Within AM05, Lu2BiSbO8 (C2) is found to have a theoretical energy band gap of 1.23 eV.
Within HSE06+D3, Ga₃InTe₃S (No. 156) (+1% equibiaxial strain in (0001)) is found to have a theoretical energy band gap of 1.12 eV.
Within DD-r2SCANH, MgCd2S3 (I-4m2) (+1.5% uniaxial strain along [001]) is found to have a theoretical energy band gap of 3.27 eV.
Within HSEsol, cubic Sr₂Si (+0.8% equibiaxial strain in (001)) is found to have a theoretical energy band gap of 0.72 eV.
Within MS0, AlPd₂Ta (No. 123) is found to have a theoretical energy band gap of 0.00 eV.
AlPtNiTi (No. 216) (P = 8 GPa) was studied in LDA (VWN), where its theoretical energy band gap equals 0.00 eV.
Within HSE06, UNa₃O₄ (No. 139) is found to have a theoretical energy band gap of 3.53 eV.
Au₂VNb (No. 123) was studied in HSE06, where its theoretical energy band gap equals 0.00 eV.
Within r2SCAN+D3(BJ), Ca₂LiPO (No. 123) is found to have a theoretical energy band gap of 0.84 eV.
Within OFR2, In₄NiIr (No. 123) (in the unit cell of IrNiSn₄) is found to have a theoretical energy band gap of 0.00 eV.
SrNiSiN (P4/nmm) (on the lattice of SrNiGeN) was studied in HSE06, where its theoretical energy band gap equals 0.00 eV.
Within RS-DDH, PtHgCl₆ (No. 12) (uniaxial [001] strain of +3%, laterally clamped) is found to have a theoretical energy band gap of 3.18 eV.
Within GW (G0W0@r2SCAN), gamma-GaSe (under +4.5% shear between [112̄0] and [11̄00]) is found to have a theoretical energy band gap of 2.07 eV. In experiments on unstrained GaSe (R3m), the band gap is 2.1 eV (Photoluminescence).
TaVTiC₃ (No. 44) was studied in HSEsol, where its theoretical energy band gap equals 0.00 eV.
KIBr₂ (No. 194) was studied in DD-RSH-CAM, where its theoretical energy band gap equals 4.52 eV.
Hf2TiSe4S2 (C2/m) was studied in HSE06+D3(BJ), where its theoretical energy band gap equals 0.82 eV.
NaCsTe (No. 187) was studied in HSE06, where its theoretical energy band gap equals 2.45 eV.
Ba3Ca3Bi2SbH3 (R32) (at 4 GPa) was studied in PBEsol, where its theoretical energy band gap equals 0.37 eV.
InCuCd₂S₄ (No. 121) (in the unit cell of Mg₂CuInS₄) was studied in vdW-DF, where its theoretical energy band gap equals 0.46 eV.
Pb₂AlLaMg (No. 156) was studied in HISS, where its theoretical energy band gap equals 0.00 eV.
Within r2SCANh, ZrS₂ (No. 166) is found to have a theoretical energy band gap of 1.64 eV. Experimentally, ZrS2 (P-3m1) has a band gap of 1.68 eV (n-type).
ZnGeP₂ (No. 115) was studied in PBEsol (remark: doubtful: the gap is so narrow that the bands may be crossed or inverted), where its theoretical energy band gap equals 0.12 eV. Measurements on ZnGeP2 (I-42d) find a band gap of 2.2 eV.
HgCd₃O₄ (No. 10) was studied in r2SCAN+D3(BJ), where its theoretical energy band gap equals 0.00 eV.
In7P2As2Sb3 (R3m) was studied in rev-vdW-DF2, where its theoretical energy band gap equals 0.00 eV.
Within PBEsol+DMFT, V₂WTaS₈ (No. 25) is found to have a theoretical energy band gap of 0.00 eV.
Within r2SCAN, ScLa₃O (No. 221) is found to have a theoretical energy band gap of 0.00 eV.
Within r2SCAN, Sn₂MgS₂Se (No. 71) is found to have a theoretical energy band gap of 0.26 eV.
Within HSE06, Cu2HgSnS2Te2 (Fmm2) (remark: doubtful) is found to have a theoretical energy band gap of 0.37 eV.
Within r2SCANh, MoYN₃ (No. 26) is found to have a theoretical energy band gap of 1.92 eV.
CN (Pnnm) (-1.5% biaxial strain in the (010) plane) was studied in HISS, where its theoretical energy band gap equals 6.50 eV.
Within HSE06, In₂NAs (No. 160) is found to have a theoretical energy band gap of 0.00 eV.
Within HSE06, Sc4SiSe3 (I4/mmm) (-1% uniaxial strain along [100]) is found to have a theoretical energy band gap of 0.00 eV.